Calculated properties

* Pb3Ba (space group Pm-3m, #221): PBEsol volume per atom 31.6 Å3/atom
* Ti2PbSrO6 (space group Fm-3m, #225): RPBE volume per atom 12.7 Å3/atom
* ZnCd2MgS4 (space group Cm, #8): PET-OMAD-S+D3(BJ) (machine-learned potential) volume per atom 22.1 Å3/atom
* elemental rhodium (space group Cmcm, #63): PET-OMat-S (machine-learned potential) volume per atom 14.1 Å3/atom; vs observed: Rh (Fm-3m): volume 13.75 Å³/atom (diffraction)
* TiAlO3 (space group R3c): LDA volume per atom 9.2 Å3/atom
* WHf3O8 (space group P-4m2, #115): LDA volume per atom 10.2 Å3/atom
* Co2CaP2 (space group I4/mmm, #139): PBE volume per atom 14.3 Å3/atom
* hexagonal zirconium ruthenium phosphide: PBEsol volume per atom 14.9 Å3/atom
* MnPdGe (space group P-62m): LDA volume per atom 13.7 Å3/atom; vs observed: volume 15.17 Å³/atom (diffraction)
* 2H-barium cobaltate: PET-OMat-S (machine-learned potential) volume per atom 13.6 Å3/atom; vs observed: BaCoO3 (P-6m2): volume 13.11 Å³/atom (diffraction)
* Li4Sr3PbN4 (space group I-42m): vdW-DF-C09 volume per atom 17.8 Å3/atom
* thorium monoarsenide (space group Pm-3m, #221): PET-MAD-S 1.6 (machine-learned potential) volume per atom 24.1 Å3/atom; vs observed: ThAs (Fm-3m): volume 26.62 Å³/atom (diffraction)